{"formula": "ZrCoSi2", "sg": "No. 166", "xc": "PET-OMat-S (machine-learned potential)", "elastic constant C44 [GPa]": 94.04, "Hill-averaged Poisson ratio": 0.248, "polycrystalline longitudinal elastic wave velocity vl [km/s]": 7.039, "aggregate shear-wave velocity VS [km/s]": 4.075, "Debye temperature from elastic constants [K]": 550.7}
{"formula": "Sc2RuNi", "sg": "No. 123", "xc": "DFT-HSE06", "elastic constant C44 [GPa]": 51.86, "Hill-averaged Poisson ratio": 0.284, "polycrystalline longitudinal elastic wave velocity vl [km/s]": 5.790, "aggregate shear-wave velocity VS [km/s]": 3.177, "Debye temperature from elastic constants [K]": 418.4}
{"formula": "KCdSb", "sg": "No. 129", "xc": "PET-OMAD-S (machine-learned potential)", "elastic constant C44 [GPa]": 10.28, "Hill-averaged Poisson ratio": 0.264, "polycrystalline longitudinal elastic wave velocity vl [km/s]": 2.858, "aggregate shear-wave velocity VS [km/s]": 1.619, "Debye temperature from elastic constants [K]": 170.7, "measured": "longitudinal speed of sound 2.688 km/s (tetragonal, ceramic, 300 K, ultrasonic echometer), transverse speed of sound 1.565 km/s (tetragonal, ceramic, 300 K, ultrasonic echometer)"}
{"formula": "La2RuTe", "sg": "No. 166", "xc": "DFT-PBEsol", "elastic constant C44 [GPa]": 34.12, "Hill-averaged Poisson ratio": 0.322, "polycrystalline longitudinal elastic wave velocity vl [km/s]": 3.674, "aggregate shear-wave velocity VS [km/s]": 1.885, "Debye temperature from elastic constants [K]": 205.1}
{"formula": "CaAg2Te2", "sg": "No. 164", "xc": "PET-OMAD-S+D3(BJ) (machine-learned potential)", "elastic constant C44 [GPa]": 8.64, "Hill-averaged Poisson ratio": 0.388, "polycrystalline longitudinal elastic wave velocity vl [km/s]": 3.290, "aggregate shear-wave velocity VS [km/s]": 1.406, "Debye temperature from elastic constants [K]": 161.7}
{"formula": "TiCoPtAl", "sg": "No. 119", "xc": "EAM (force field)", "remark": "doubtful: it relaxed to a cell whose proportions differ from the given one's by over 8%", "elastic constant C44 [GPa]": 77.40, "Hill-averaged Poisson ratio": 0.363, "polycrystalline longitudinal elastic wave velocity vl [km/s]": 5.149, "aggregate shear-wave velocity VS [km/s]": 2.385, "Debye temperature from elastic constants [K]": 326.7}
{"formula": "Ca2SbBr", "sg": "No. 123", "xc": "AM05", "elastic constant C44 [GPa]": 16.39, "Hill-averaged Poisson ratio": 0.237, "polycrystalline longitudinal elastic wave velocity vl [km/s]": 4.128, "aggregate shear-wave velocity VS [km/s]": 2.425, "Debye temperature from elastic constants [K]": 256.9}
{"formula": "Zr4B2SbS", "sg": "No. 187", "xc": "SevenNet-0 (machine-learned potential)", "elastic constant C44 [GPa]": 57.37, "Hill-averaged Poisson ratio": 0.335, "polycrystalline longitudinal elastic wave velocity vl [km/s]": 5.425, "aggregate shear-wave velocity VS [km/s]": 2.701, "Debye temperature from elastic constants [K]": 346.6}